Calculations on Sc2CuO4 (R3m) with PBEsol yield a cell volume per atom of 11.8 Å³ per atom.
Calculations on NiAs2 (nickel diarsenide) (C2/c, monoclinic) (under uniaxial strain of +3% in the [001] direction, other dimensions fixed) with PBE yield a frequency of the lowest Γ-point optical mode (negative values denote imaginary frequencies) of -73.91 cm⁻¹.
Calculations on Ba2ZrSnO6 (P4/mmm, tetragonal) with LDA yield a lattice parameter along the a axis of 5.796 Å, a c-axis lattice parameter of 4.129 Å, a density of 6.950 g cm⁻³ and a nearest-neighbor distance averaged over all atoms of 2.218 Å.
With PBE, we obtain for ZrTi3O8 (P-4m2, tetragonal) ((110) plane strained biaxially by -3.6%) an elastic strain energy of 21.25 meV atom⁻¹ and an average in-plane normal stress (+ tensile, − compressive) of -7.533 GPa.
With PW91, we obtain for In2GaSbAs2 (Imm2, orthorhombic) (remark: doubtful: it includes the strain energy of another functional's geometry) an E_f of -0.20 eV per atom.
Calculations on SnGe (F-43m, cubic) (1 GPa) with LDA yield a DOS within ~0.2 eV of EF of 0.048 states/eV per atom.
With PBE+U, we obtain for CaMn3Co4O12 (Im-3, cubic) a lattice parameter along the a axis of 7.335 Å.
Calculations on Li4In3GaSe8 (R3m) (+1% biaxial strain in the (0001) plane) with PBE yield an elastic strain energy of 1.089 meV atom⁻¹ and an average in-plane normal stress (+ tensile, − compressive) of 0.734 GPa.
With r2SCAN, we obtain for Ba3PbHf2O9 (P4/mmm) a calculated lowest direct bandgap of 1.674 eV.
Calculations on Ni6SiS2 (I4mm, tetragonal) with PET-OMat-S (machine-learned potential) yield an E_f of -0.37 eV per atom.
Calculations on CoAuSn2 (P-3m1) with r2SCAN (remark: doubtful: it includes the strain energy of another functional's geometry) yield an E_f of -0.05 eV per atom.
With PBE+D3(BJ), we obtain for MoVSTe3 (P3m1, trigonal) a calculated electronic band gap of 0.00 eV.
With LDA, we obtain for SrNbO2Se (P4/mmm, tetragonal) (15 GPa) a cell volume per atom of 15.2 Å³ per atom.
With GLLB-SC, we obtain for InAlSe2 (Cm) (+2% uniaxial strain along [100]) a reciprocal of the direction-averaged inverse hole effective mass of 0.356 m_0.
With WC, we obtain for K5AuO2I2 (Pbam, orthorhombic) a cell volume per atom of 27.3 Å³ per atom. In the lab, K5AuO2I2 (Pbam) shows a volume of 27.84 Å³/atom (diffraction).
Calculations on Pt2InSb (Pmn2_1, orthorhombic) with PET-OMAD-S (machine-learned potential) yield a B0 of 133 GPa.
With r2SCAN, we obtain for Pt2GeSi (Pmc2_1, orthorhombic) ([001], [100] shear strain component = +3.38%) a calculated electronic band gap of 0.00 eV.
With PBE+U, we obtain for Co2Fe2Ru2O9 (P-3c1, trigonal) a lattice parameter along the a axis of 5.138 Å and a c-axis lattice parameter of 13.83 Å.
Calculations on VN (vanadium nitride) (P6_3/mmc, hexagonal) with MACE-MPA-0 (machine-learned potential) yield a cell volume per atom of 8.9 Å³ per atom. Experiment gives VN (Fm-3m) a volume of 8.82 Å³/atom (293 K, diffraction).
Calculations on Ti5MnSb2 (I4/mcm, tetragonal) with PBE yield an E_f of -0.41 eV per atom.
Calculations on Zr3Al3C5 (P6_3/mmc, hexagonal) (under uniaxial strain of +1% in the [0001] direction) with PBEsol yield a DOS within ~0.4 eV of EF of 0.094 states/eV per atom, an elastic strain energy of 1.229 meV atom⁻¹ and a σ_uniaxial (tensile > 0) of 3.286 GPa.
With GFN1-xTB (tight binding), we obtain for In3AlN4 (P3m1) a cell volume per atom of 16.1 Å³ per atom.
With PBE, we obtain for MgNb2O6 (magnesium niobate) (P-42_1m, tetragonal) (under uniaxial strain of +2.25% in the [110] direction) a cell volume per atom of 12.0 Å³ per atom. In the lab, unstrained MgNb2O6 (Pbcn) shows a volume of 11.31 Å³/atom (diffraction).
With r2SCAN, we obtain for Zr2Ir (I4/mcm) (+0.5% biaxial strain in the (001) plane) a lattice parameter along the a axis of 6.536 Å, a c-axis lattice parameter of 5.765 Å, a density of 10.10 g cm⁻³, a nearest-neighbor distance averaged over all atoms of 2.813 Å, a shortest Zr nearest-neighbour distance of 2.813 Å and a longest Zr bond length in the first coordination shell of 3.671 Å. Experimentally, unstrained Zr2Ir (I4/mcm) has a = 6.51 Å (polycrystal, powder X-ray diffraction).
Calculations on Ta2WC3 (P-3m1, trigonal) with PBE yield a cell volume per atom of 11.0 Å³ per atom.
With MACE-MPA-0 (machine-learned potential), we obtain for EuSrTi2O6 (P4/mmm, tetragonal) a B0 of 177 GPa.
With PET-MAD-S 1.6 (machine-learned potential), we obtain for Hf3Ti4N7 (R-3m, rhombohedral) ((0001) plane strained biaxially by +0.8%) an elastic strain energy of 1.657 meV atom⁻¹ and an average in-plane normal stress (+ tensile, − compressive) of 3.172 GPa.
With GFN1-xTB (tight binding), we obtain for Si2GeSn (P3m1) (-1.5% biaxial strain in the (0001) plane) an elastic strain energy of 3.398 meV atom⁻¹ and an average in-plane normal stress (+ tensile, − compressive) of -1.315 GPa.
Calculations on fcc molybdenum with PBE yield a cell volume per atom of 16.0 Å³ per atom. As measured, Mo (Im-3m) has a volume of 15.58 Å³/atom (diffraction).
Calculations on Na2MgSn (P6_3/mmc, hexagonal) with MACE-MPA-0+D3(BJ) (machine-learned potential) yield a frequency of the lowest Γ-point optical mode (negative values denote imaginary frequencies) of 54.57 cm⁻¹.
Calculations on Ba2ZrTiO6 (Pmm2, orthorhombic) with rSCAN yield a calculated electronic band gap of 2.74 eV. Measurements on Ba2ZrTiO6 (alloy, Pm-3m) find a band gap of 3.3 eV (diffuse reflectance).
Calculations on gray arsenic (under uniaxial strain of +2.4% in the [1-100] direction) with PBE+D3(BJ) yield an average Poisson strain of -0.776 %.